Computed values

Compound & Space group & System & measured & Functional & Remark & Result \\
\hline
ScGa₂AlO₆ & R3, rhombohedral & - & - & MACE-MPA-0 (machine-learned potential) & - & mean atomic volume 10.1 Å^3/atom \\
Ti₂CrN₃ & P3̄m1, trigonal & in the Ti₂MoN₃ lattice & - & r2SCAN & - & density of states within about 0.2 eV of the Fermi energy 0.388 states/eV per atom; near-EF spin polarization -6.91 %; maximum atom-resolved spin moment 2.655 μB \\
vanadyl molybdate & P4/n, tetragonal & applied [001]–[110] shear of +1.2% & unstrained VMoO5 (P4/n): ordered moment 0.41 μB (for V, 2 K, neutron powder diffraction) & PBEsol & doubtful: the cells may differ in a second way, such as a distortion that only some of them made, so their differences needn't come from the stated change & density of states within about 0.4 eV of the Fermi energy 0.251 states/eV per atom; near-EF spin polarization 22.94 %; maximum atom-resolved spin moment 0.537 μB \\
WMoN₂ & Pmc2₁, orthorhombic & (010) biaxial strain, ε = -1.6% & - & PET-MAD-S 1.6 (machine-learned potential) & - & mean atomic volume 9.9 Å^3/atom \\